{"compound": "hexagonal MoP", "space_group": "P63/mmc", "method": "PBEsol", "volume [Å³/atom]": 14.1, "experimental value": "MoP (P-6m2): volume 14.35 Å³/atom (diffraction)"}
{"compound": "Ta3ZrW2", "space_group": "P4/mmm", "system": "+3% uniaxial strain along [001], other dimensions held", "method": "HSE06", "remark": "without LO-TO splitting", "top optical phonon [cm-1]": 183}
{"compound": "CsRb2As", "space_group": "Fm-3m", "method": "SG4", "hole mass (harmonic mean over directions) [m_e]": 0.775, "shear modulus (Hill average) [GPa]": 6.82, "Young's modulus (Hill average) [GPa]": 17.46, "elastic constant C11 [GPa]": 17.92, "elastic constant C12 [GPa]": 10.84}
{"compound": "orthorhombic Cu2CdHfSe2Te2", "space_group": "Fmm2", "system": "-0.5% biaxial strain in the (001) plane", "method": "HSE06", "calculated smallest direct gap [eV]": 1.701}
{"compound": "beta-MoNi4", "system": "-3% biaxial strain in the (001) plane", "method": "HSE06", "calculated band gap [eV]": 0.00, "experimental value": "unstrained MoNi4 (I4/m): band gap 0 eV (metallic, no gap)"}
{"compound": "monoclinic IrPt2Al2", "space_group": "C2/m", "method": "PBEsol", "density of states within about 0.4 eV of the Fermi level [states/eV per atom]": 0.240, "highest zone-centre vibration of the computed cell [cm⁻¹]": 411.4}
{"compound": "tetragonal VTa", "space_group": "P4/nmm", "method": "PBEsol", "volume [Å³/atom]": 15.4}
{"compound": "YZrAg4", "space_group": "Cmmm", "method": "PBEsol", "longitudinal speed of sound in a polycrystal [km/s]": 4.207, "transverse speed of sound in a polycrystal [km/s]": 2.010, "elastic Debye temperature [K]": 250.7}